Simulation summary

Formula, Space group, Case, Functional, Remark, Top optical phonon [cm-1], measured
NiCuAl2, P4/mmm, -, GGA-PBE, without LO-TO splitting, 337, -
beta-Sn3N4, P6_3/m, -, LDA, without LO-TO splitting, 781, -
Ta3MnLi2O8, R3m, -, MACE-MPA-0 (machine-learned potential), without LO-TO splitting, 705, -
CdI2-type MgI2, P-3m1, (0001) in-plane biaxial strain of +2.4%, r2SCAN+D3(BJ), without LO-TO splitting, 250, -
BiHgAg2, F-43m, -, PBE+D3(BJ), without LO-TO splitting, 83, -
rutile TiO2, P42/mnm, "+2.25% biaxial strain in the (001) plane, other dimensions held", MACE-MPA-0 (machine-learned potential), without LO-TO splitting, 710, "unstrained TiO2 (rutile, P42/mnm): highest zone-centre phonon = 826 cm⁻¹ (Raman)"
vacancy-ordered double perovskite Rb2TeCl6, -, -, PET-OMAD-S (machine-learned potential), without LO-TO splitting, 286, "highest zone-centre phonon = 300 cm⁻¹ (powder, Raman)"
Al2Ga2Sb3As, Cm, -, SevenNet-0 (machine-learned potential), without LO-TO splitting, 292, -
CsTe2O6, Fd-3m, -, GGA-PBE, without LO-TO splitting, 527, -
Sn3Si5, P3m1, -, PET-OMAD-S (machine-learned potential), without LO-TO splitting, 434, -
KBr2Cl, P4/mmm, -, PET-MAD-S 1.6 (machine-learned potential), without LO-TO splitting, 273, -
MoSi2-type CuHf2, -, (001) in-plane biaxial strain of -0.8%, r²SCAN, without LO-TO splitting, 163, -
HfSiO4, P-42_1m, fixed HfTiO4 cell, GGA-PBE, without LO-TO splitting, 718, "unstrained HfSiO4 (I41/amd): highest zone-centre phonon = 1022 cm⁻¹ (powder, Raman spectroscopy)"
cuprite (Cu2O), -, -, GGA-PBEsol, without LO-TO splitting, 661, "highest zone-centre phonon = 605 cm⁻¹ (cuprite, single crystal, infrared reflectance with Kramers-Kronig transformation)"
Sn5Si3, P3m1, -, MACE-MPA-0 (machine-learned potential), without LO-TO splitting, 408, -
hexagonal CdTe, -, (0001) in-plane biaxial strain of +3%, GGA-PBE, without LO-TO splitting, 133, unstrained CdTe (F-43m): highest zone-centre phonon = 141 cm⁻¹ (Raman scattering)
Cd2Zn2S3Se, P3m1, -, r2SCAN+rVV10, without LO-TO splitting, 342, -
WS2, P63/mmc, +1.2% biaxial strain in the (0001) plane, PET-OMat-S+D3(BJ) (machine-learned potential), without LO-TO splitting, 432, "unstrained WS2 (P63/mmc): highest zone-centre phonon = 438.3 cm⁻¹ (powder, 300 K, infrared reflectance)"
ScGe2SbTe5, P3m1, -, rVV10, without LO-TO splitting, 219, -
TiPtS2Se2, P2/m, on the lattice of SnPtS2Se2, PBE+D3(BJ), without LO-TO splitting, 286, -
ZrO2, P4_2/nmc, +0.5% uniaxial deformation along [110], PET-OMat-S (machine-learned potential), without LO-TO splitting, 617, "unstrained ZrO2 (tetragonal, P42/nmc): highest zone-centre phonon = 648 cm⁻¹ (powder, Raman spectroscopy)"
V3NbO8, P2/m, -, PET-OMat-S (machine-learned potential), without LO-TO splitting, 839, -
TaNb2TiC4, P2/m, -, MACE-MPA-0 (machine-learned potential), without LO-TO splitting, 718, -
La2ScRuO6, P4/mmm, -, SevenNet-l3i5 (machine-learned potential), without LO-TO splitting, 758, -
LuYAl2O6, Pm, -, MACE-MPA-0 (machine-learned potential), without LO-TO splitting, 641, -
La2PbZrO6, R-3, -, GGA-PBEsol, without LO-TO splitting, 638, -
BAlAsSb, P3m1, -, GGA-PBEsol, without LO-TO splitting, 543, -
ScInO3, R3c, -, MACE-MPA-0 (machine-learned potential), without LO-TO splitting, 606, -
Sn2SSe, Pmm2, -, GGA-PBE, without LO-TO splitting, 121, -
cubic perovskite ZrPbO3, -, -, GGA-PBE, without LO-TO splitting, 520, -
In2BP2As, Imm2, -, LDA, without LO-TO splitting, 708, -
TiTaCo3Al3, P-4m2, -, PET-OMat-S (machine-learned potential), without LO-TO splitting, 390, -